* ScNiGe [P-62m, #189]: GGA-PBEsol electrical resistivity at 300 K 28 μΩ cm
* ordered Si0.5Ge0.125Sn0.375 [Pmm2, #25], -0.8% biaxial strain in the (010) plane: r2SCAN meta-GGA volume 25 Å³ per atom
* AgCu2 [P63/mmc, #194]: optB88-vdW (remark: without LO-TO splitting) highest phonon wavenumber at q = 0 (without LO–TO splitting) 230 cm-1
* Al2B6N5P3 [P3m1], -4.5% biaxial strain in the (0001) plane: PET-OMAD-S (machine-learned potential) volume 9 Å³ per atom
* YPt2Zn [P4/mmm, #123]: PET-OMat-S (machine-learned potential) G_Hill 26.05 GPa, Young's modulus (Voigt–Reuss–Hill average) 73.04 GPa, elastic constant C11 147.3 GPa, elastic constant C12 100.2 GPa, elastic constant C13 113.8 GPa, elastic constant C33 177.7 GPa
* α-MgH2 [P42/mnm], at 3 GPa: GGA-PBEsol G_Hill 25.50 GPa, Young's modulus (Voigt–Reuss–Hill average) 67.35 GPa, elastic constant C11 69.44 GPa, elastic constant C12 62.41 GPa, elastic constant C13 40.82 GPa
* CuO [P3m1]: GGA-PBEsol volume 11 Å³ per atom; vs experiment: CuO (C2/c): volume = 10.13 Å³/atom (diffraction)
* Cd3ZnS3Te [Pm, #6], +1% biaxial strain in the (010) plane, other dimensions held: DFT-LDA calculated smallest direct gap 0.538 eV